Computed values

Pd9In2Sb in P4/mmm / r²SCAN / interband contribution to ε2 at 3 eV 12 / interband contribution to ε2 at 5 eV 5.4
LiTaO3 in R3m / r²SCAN / V/N 12.3 Å^3/atom; vs observed: LiTaO3 (R3c): volume = 10.57 Å³/atom (293 K, diffraction)
NiPd2Pt2 in R-3m / r²SCAN / absolute local spin moment on Ni including SOC 1.13 Bohr magnetons / absolute local spin moment on Pd including SOC 0.33 Bohr magnetons / absolute local spin moment on Pt including SOC 0.27 Bohr magnetons / net spin moment with SOC 2.23 μB per formula unit
OsZrNa₂O₆ in Fm-3m, no. 225 / r²SCAN / Zr 4d contribution to N(EF) in states per eV per Zr atom 0.080 / Os 5d contribution to N(EF) in states per eV per Os atom 1.35 / O 2p contribution to N(EF) in states per eV per O atom 0.23
ordered NiSb₀.₇₅As₀.₂₅ in P-6m2, no. 187 / r²SCAN / reflectance at a wavelength of 450 nm 35 % / reflectance at a wavelength of 550 nm 57 % / reflectance at a wavelength of 633 nm 63 % / reflectance at a wavelength of 650 nm 64 %
La2PdSi in Amm2 / r²SCAN / electric field gradient Vzz at Pd 14.1 ×10²¹ V/m² / quadrupole asymmetry parameter for palladium 0.23 / absolute value of eQV_zz/h at the palladium nucleus 225 MHz / highest NQR transition frequency for Pd 66.9 MHz / electric field gradient Vzz at Si -1.87 ×10²¹ V/m² / quadrupole asymmetry parameter for silicon 0.75
Li2Ga3SbO8 in R-3m / r²SCAN / hole effective mass in the ab plane 2.9 m₀ / hole eff. mass (c direction) 18 m₀
PbNa₃K₃Cl₈ in R-3m, no. 166 / r²SCAN+rVV10 shifted to the HSE06 gap / direct absorption edge (α = 1 μm⁻¹) 5.27 eV / calculated absorption onset relative to the band gap 0.28 eV / direct absorption edge (α = 10 μm⁻¹) 5.37 eV / absorption coefficient at 589 nm from direct transitions 0.00 per μm / ideal solar conversion efficiency of a 0.5 micron thick PV cell without phonon-assisted absorption 0.0 %